Q: What does HSE06 give for SnBaS2 in P21/c?
A: The calculated band gap is 2.25 eV.
In experiments on it, the band gap is 2.4 eV (monoclinic).

Q: What does RPA give for L12-ordered Pt3Cr (with r2SCAN cell and atomic positions)?
A: The energy of formation is -0.33 eV per atom.

Task: estimate the revPBE+D3 result for A-La2O3.
Answer: energy of formation -3.41 eV per atom
As measured, it has a formation enthalpy of -428.6 kcal/mol, or -3.717 eV/atom (hexagonal, 298 K).

Q: What does LDA give for t-ZrO2?
A: The lattice constant a is 3.557 Å and the lattice constant c is 5.112 Å.
When it is measured, a = 3.599, c = 5.159 Å (powder X-ray diffraction).

Q: What does optB88-vdW give for In2Li2GeSe6 in Cc?
A: The volume is 26.4 Å³ per atom.
When it is measured, the volume is 25.68 Å³/atom (296 K, diffraction).

Task: estimate the RPBE result for zinc-blende ZnSe in F-43m.
Answer: electronic permittivity 7.20
As measured, ZnSe (F-43m) has an electronic permittivity of 5.75 (286 K).

Q: What does vdW-DF-cx give for Heusler SnMnRh2?
A: The spin moment of Rh is 0.00 μB and the spin moment of Mn is 3.68 μB.

Task: estimate the PBEsol result for ZnErCsTe3 in Cmcm.
Answer: energy of formation -1.07 eV per atom

Task: estimate the vdW-DF3-opt2 result for KV4O10 in Cmcm.
Answer: net moment 0.00 μB per atom

Task: estimate the revPBE+D3 result for marcasite-type RuSb2.
Answer: volume 20.7 Å³ per atom
Experiment gives it a volume of 21.05 Å³/atom (diffraction).

Q: What does HSE06 give for ilmenite BiNaO3 in R-3?
A: The calculated least direct gap is 2.87 eV.

Q: What does OFR2 give for Th2Se5 in Pbcn?
A: The energy of formation is -1.69 eV per atom.

Q: What does LAK give for Lu in P63/mmc?
A: The net moment is 0.61 μB per atom.

Q: What does HSE06 give for Zn2P2S6 in C2/m?
A: The calculated least direct gap is 3.69 eV.

Q: What does CAM-B3LYP give for KInTe2O6 in Pnma (with r2SCAN cell and atomic positions)?
A: The calculated band gap is 7.10 eV.

Q: What does B3LYP give for MnBaO3 in P63mc (after r2SCAN+U structural relaxation)?
A: The calculated band gap is 4.18 eV.

Q: What does PBE give for pyrochlore Ta2Sn2O7?
A: The calculated band gap is 1.54 eV.

Task: estimate the revPBE+D3 result for Rb2In2Te6O16 in P-1.
Answer: energy of formation -1.24 eV per atom

Task: estimate the PBE0 result for Be3Mn4Si3O12S in P-43n.
Answer: calculated band gap 5.48 eV

Q: What does SCAN give for YGa in Cmcm?
A: The energy of formation is -0.78 eV per atom.
Experimentally, it has a formation enthalpy of -140 kJ/mol, or -0.74 eV/atom (powder, high-temperature direct synthesis calorimetry).

Q: What does PBE0 give for CuN3 in I41/a?
A: The electronic permittivity is 3.08.

Task: estimate the PBEsol result for α-GaF3.
Answer: volume 11.8 Å³ per atom
In the lab, it shows a volume of 11.77 Å³/atom (293 K, diffraction).

Task: estimate the r2SCANh result for Cr3B4 in Immm.
Answer: spin moment of Cr 2.08 μB

Q: What does LDA give for chalcopyrite CdSiAs2 in I-42d?
A: The volume is 23.0 Å³ per atom.